{"compound": "β-indium sulphide", "method": "DFT-r2SCAN", "remark": "without LO-TO splitting", "ω_max(Γ) [cm^-1]": 364, "expt.": "highest zone-centre phonon 368 cm⁻¹ (beta, 300 K, Raman)"}
{"compound": "Sr2Cu2CoO2Se2", "space_group": "I4/mmm", "method": "DFT-r2SCAN", "remark": "without LO-TO splitting", "ω_max(Γ) [cm^-1]": 502}
{"compound": "Na2NiGaF7", "space_group": "Imma", "method": "r2SCAN+U", "remark": "without LO-TO splitting", "ω_max(Γ) [cm^-1]": 603}
{"compound": "CuC2NH2Br", "space_group": "#2", "method": "r2SCAN+rVV10", "remark": "without LO-TO splitting", "ω_max(Γ) [cm^-1]": 3179}
{"compound": "Mg6NiCrO8", "space_group": "#123", "method": "r2SCAN+U", "remark": "has imaginary modes; without LO-TO splitting", "ω_max(Γ) [cm^-1]": 643}
{"compound": "CaAgF3", "space_group": "#62", "method": "DFT-r2SCAN", "remark": "without LO-TO splitting", "ω_max(Γ) [cm^-1]": 416}
{"compound": "Ba2CdWO6", "space_group": "C2/m", "method": "DFT-r2SCAN", "remark": "without LO-TO splitting", "ω_max(Γ) [cm^-1]": 831, "expt.": "Ba2CdWO6 (Fm-3m): highest zone-centre phonon 845 cm⁻¹ (powder, Raman)"}
{"compound": "InGaAs2", "space_group": "I-42d", "method": "r2SCAN+rVV10", "remark": "without LO-TO splitting", "ω_max(Γ) [cm^-1]": 262}
{"compound": "La2Pd2AsPO2", "space_group": "#99", "method": "DFT-r2SCAN", "remark": "without LO-TO splitting", "ω_max(Γ) [cm^-1]": 398}
{"compound": "DyCo2Si2", "space_group": "#139", "method": "DFT-r2SCAN", "remark": "without LO-TO splitting", "ω_max(Γ) [cm^-1]": 416}
{"compound": "BiMg2VO6", "space_group": "#62", "method": "DFT-r2SCAN", "remark": "without LO-TO splitting", "ω_max(Γ) [cm^-1]": 977}
{"compound": "WC-type niobium(III) nitride", "method": "DFT-r2SCAN", "remark": "without LO-TO splitting", "ω_max(Γ) [cm^-1]": 534}
{"compound": "Co2(TeO3)Cl2", "space_group": "P21/m", "method": "r2SCAN+U+rVV10", "remark": "without LO-TO splitting", "ω_max(Γ) [cm^-1]": 769}
{"compound": "CaYCuSeS2", "space_group": "#63", "method": "DFT-r2SCAN", "remark": "without LO-TO splitting", "ω_max(Γ) [cm^-1]": 295}
{"compound": "TaRu3", "space_group": "#194", "method": "DFT-r2SCAN", "remark": "has imaginary modes; without LO-TO splitting", "ω_max(Γ) [cm^-1]": 231}
{"compound": "Li2NbF6", "space_group": "P-31m", "method": "DFT-r2SCAN", "remark": "without LO-TO splitting", "ω_max(Γ) [cm^-1]": 595}
{"compound": "chalcopyrite AgAlS2", "space_group": "I-42d", "method": "DFT-r2SCAN", "remark": "without LO-TO splitting", "ω_max(Γ) [cm^-1]": 441}
{"compound": "rock-salt InAs", "space_group": "Fm-3m", "method": "DFT-r2SCAN", "remark": "without LO-TO splitting", "ω_max(Γ) [cm^-1]": 113, "expt.": "InAs (F-43m): highest zone-centre phonon 217 cm⁻¹ (at room temperature, by Raman scattering)"}
{"compound": "vanadium monotelluride", "space_group": "#129", "method": "r2SCAN+U+rVV10", "remark": "without LO-TO splitting", "ω_max(Γ) [cm^-1]": 259}
{"compound": "ZnTaNbO6", "space_group": "#18", "method": "DFT-r2SCAN", "remark": "without LO-TO splitting", "ω_max(Γ) [cm^-1]": 890}
{"compound": "Ba2(H2PO3)2(C2O4)", "space_group": "#15", "method": "r2SCAN+rVV10", "remark": "without LO-TO splitting", "ω_max(Γ) [cm^-1]": 2942}
{"compound": "Al3BN4", "space_group": "#8", "method": "DFT-r2SCAN", "remark": "has imaginary modes; without LO-TO splitting", "ω_max(Γ) [cm^-1]": 849}
{"compound": "Ba3TiO5", "space_group": "#140", "method": "DFT-r2SCAN", "remark": "has imaginary modes; without LO-TO splitting", "ω_max(Γ) [cm^-1]": 771}
{"compound": "Ba4Nb2TeO12", "space_group": "#160", "method": "DFT-r2SCAN", "remark": "without LO-TO splitting", "ω_max(Γ) [cm^-1]": 861}
{"compound": "LiBa2GaS4", "space_group": "#11", "method": "r2SCAN+rVV10", "remark": "without LO-TO splitting", "ω_max(Γ) [cm^-1]": 424}
{"compound": "BaYMn2O5", "space_group": "#129", "method": "r2SCAN+U", "remark": "without LO-TO splitting", "ω_max(Γ) [cm^-1]": 562}
{"compound": "MnIn3O6", "space_group": "R-3", "method": "r2SCAN+U", "remark": "without LO-TO splitting", "ω_max(Γ) [cm^-1]": 624}
{"compound": "Ba5Fe4S11", "space_group": "#31", "method": "r2SCAN+rVV10", "remark": "without LO-TO splitting", "ω_max(Γ) [cm^-1]": 412}
{"compound": "CrB-type niobium monoboride", "method": "DFT-r2SCAN", "remark": "without LO-TO splitting", "ω_max(Γ) [cm^-1]": 603}
{"compound": "Ag2MgGeS4", "space_group": "#82", "method": "DFT-r2SCAN", "remark": "without LO-TO splitting", "ω_max(Γ) [cm^-1]": 375}
{"compound": "tetragonal CsAuBr3 perovskite", "method": "r2SCAN+rVV10", "remark": "without LO-TO splitting", "ω_max(Γ) [cm^-1]": 235}
{"compound": "Mg5CdS6", "space_group": "#12", "method": "DFT-r2SCAN", "remark": "without LO-TO splitting", "ω_max(Γ) [cm^-1]": 338}